Simulation summary

Calculations on sulvanite Cu3NbSe4 (P-43m) with r2SCAN yield an ion-clamped dielectric constant (r²SCAN) of 6.56.
With r2SCAN, we obtain for RbS3 (C2, monoclinic) an ion-clamped dielectric constant (r²SCAN) of 3.83.
Calculations on PbMg2F6 (P-31m, trigonal) with HSE06 yield a calculated bandgap energy of 6.68 eV.
With r2SCAN, we obtain for V6RhSi (Pm-3, cubic) an atomic volume of 13.1 Å^3/atom.
With r2SCAN, we obtain for SrPtSi (F-43m, cubic) a formation energy per atom of -0.27 eV per atom.
Calculations on ScRu3C (Pm-3m, cubic) with r2SCAN, for the best-conducting or the mean polarisation yield a lowest plasmon resonance energy (max-conductivity or avg. polarization) of 10.12 eV.
With optB86b-vdW, we obtain for Pt3Bi4Te2 (P31m, trigonal) a calculated bandgap energy of 0.00 eV.
Calculations on Pr2Os3Rh3B4 (P6/mmm, hexagonal) with r2SCAN+rVV10 yield a largest principal value of ωp of 4.79 eV and a plasma frequency anisotropy ωp,max/ωp,mid of 2.1.
With PBEsol, of the electrons alone, we obtain for HfZrO4 (P-4m2) a refractive index (RI) of 2.320 and an optical birefringence of 0.121.
With r2SCAN, we obtain for TaSb (Pnma, orthorhombic) a magnetic moment of 0.00 μB per atom.
With PBEsol, we obtain for BeB2C2 (Pmmn, orthorhombic) a PBEsol orientation-averaged coefficient of linear thermal expansion α at 300 K in the full quasiharmonic approximation of 3.4 ppm/K, a degree of compensation of positive thermal expansion by NTE modes at T = 300 K, calculated with PBEsol of 0.0 % and a PBEsol thermal pressure slope ΔPth/ΔT in the range 300–1000 K of 2.80 MPa/K.
Calculations on DyBiO3 (R3c, rhombohedral) with r2SCAN yield a formation energy per atom of -2.55 eV per atom.
With r2SCAN, we obtain for KYSb4O12 (P-31m, trigonal) an atomic volume of 14.5 Å^3/atom.
With a relaxation time of 10 fs in r2SCAN with spin-orbit coupling, we obtain for CsPbSb (Cmc21) (temperature: 600, doping: 20) a maximum n-type power factor at 600 K (τ = 10 fs) of 20.4 μW/(cm K²) and a p-type power factor maximised over carrier concentration at 600 K for a 10 fs scattering time of 14.4 μW/(cm K²).
Experiment gives WSe2 (P-6m2) an optical gap of 1.74 eV (film, 1 layer, 0 K, photoluminescence of the neutral exciton). With HSE06, we obtain for tungsten diselenide (P-6m2, hexagonal) a calculated bandgap energy of 1.89 eV.
With r2SCAN, we obtain for NaScTi2O6 (Pm, monoclinic) a calculated smallest direct gap of 3.03 eV.
Calculations on Pb6MoO6(BO3)2 (Cmcm, orthorhombic) with HSE06 yield a calculated smallest direct gap of 3.00 eV.
Calculations on Y2Ni2I (P-6m2, hexagonal) with r2SCAN+rVV10 yield an atomic volume of 22.7 Å^3/atom.
Calculations on AgYS2 (R-3m, rhombohedral) with r2SCAN yield an atomic volume of 21.4 Å^3/atom.
Calculations on Na2AuP (Cmcm, orthorhombic) with optB86b-vdW yield a magnetic moment of 0.00 μB per atom.
Calculations on Al(CN2)F (Pmmm) with r2SCAN yield a mass density of 2.59 g/cm3 and a cohesive energy of 5.73 eV per atom.
Calculations on MgRhH2 (P4/mmm, tetragonal) with r2SCAN+rVV10 yield a magnetic moment of 0.00 μB per atom.
Calculations on BeInGaF4 (Pnma) with r2SCAN with independent particles and HSE06's gap, at 589 nm yield a birefringence at 589 nm (if below the direct band gap) of 0.342 and a refractive index at 589 nm (for photon energies below the direct gap) of 2.04.
Calculations on Cs4LuSc3O8 (P63/mmc, hexagonal) with r2SCAN yield a magnetic moment of 0.00 μB per atom.